Calculated properties

Experiment gives ZnF2 (P42/mnm) a formation enthalpy of -764.4 kJ/mol (298 K, fluorine bomb calorimetry). According to PBE, rutile ZnF2 in P42/mnm has an energy of formation of -2.29 eV per atom.
According to r²SCAN+D4, cubic perovskite CoKF3 has a calculated band gap of 1.82 eV.
According to OFR2, half-Heusler HfCoSb in F-43m has an elastic constant C33 of 302 GPa, an elastic constant C44 of 79.2 GPa and an elastic constant C66 of 79.2 GPa.
According to HSE06, spinel Cr2CoO4 (remark: of the electrons alone, at long wavelengths) has a refractive index of 2.17 and a birefringence of 0.000.
In the lab, Tl2TeBr6 (P4/mnc) shows a = 7.468 Å (X-ray powder diffraction). According to r²SCAN+rVV10, Tl2TeBr6 in P4/mnc, tetragonal has a lattice constant a of 7.280 Å and a lattice constant c of 10.987 Å.
As measured, KNb3O8 (Cmcm) has a = 3.799, b = 21.16, c = 8.903 Å (diffraction, on the paper's own axes). At the PBE+D3 level, KNb3O8 in Cmcm shows a lattice constant a of 3.804 Å, a lattice constant b of 21.322 Å and a lattice constant c of 8.980 Å.
At the SCAN level, TiBr2 in P-3m1, trigonal shows a volume of 27.4 Å³ per atom.
At the vdW-DF2 level, CeRhIn5 in P4/mmm shows a volume of 27.1 Å³ per atom.
When CaTe (Fm-3m) is measured, the bulk modulus is 42 GPa (powder). At the r²SCAN+rVV10, Reuss's bound at 300 K level, rock-salt CaTe shows a bulk modulus of 40 GPa.
At the SCAN level, LiN3 in C2/m, monoclinic shows a volume of 10.6 Å³ per atom.
Experiment gives Mo3Sb7 (Im-3m) a = 9.569 Å (cubic Ir3Ge7-type, 300 K, powder X-ray diffraction). According to rev-vdW-DF2, Ir3Ge7-type Mo3Sb7 has a lattice constant a of 9.629 Å.
When SbI3 (R-3) is measured, the band gap is 2.3 eV. At the r²SCANh level, rhombohedral SbI3 shows a calculated least direct gap of 2.94 eV.
Measurements on CrF2 (P21/c) find a volume of 12.96 Å³/atom (diffraction). According to r2SCAN, CrF2 in P2_1/c, monoclinic has a volume of 13.0 Å³ per atom.
At the MS2 level, Mo5Ge3 in P6_3/mcm, hexagonal shows an energy of formation of -0.07 eV per atom.
Measurements on WCaO4 (I41/a) find a volume of 13.03 Å³/atom (diffraction). At the r2SCAN level, tetragonal WCaO4 shows a volume of 13.0 Å³ per atom.
Measurements on Mn3B4 (Immm) find a volume of 8.24 Å³/atom (diffraction). At the MACE-MPA-0 (a learned potential that was trained on PBE), at its own relaxed structure and not DFT's level, Mn3B4 in Immm, orthorhombic shows a volume of 7.5 Å³ per atom.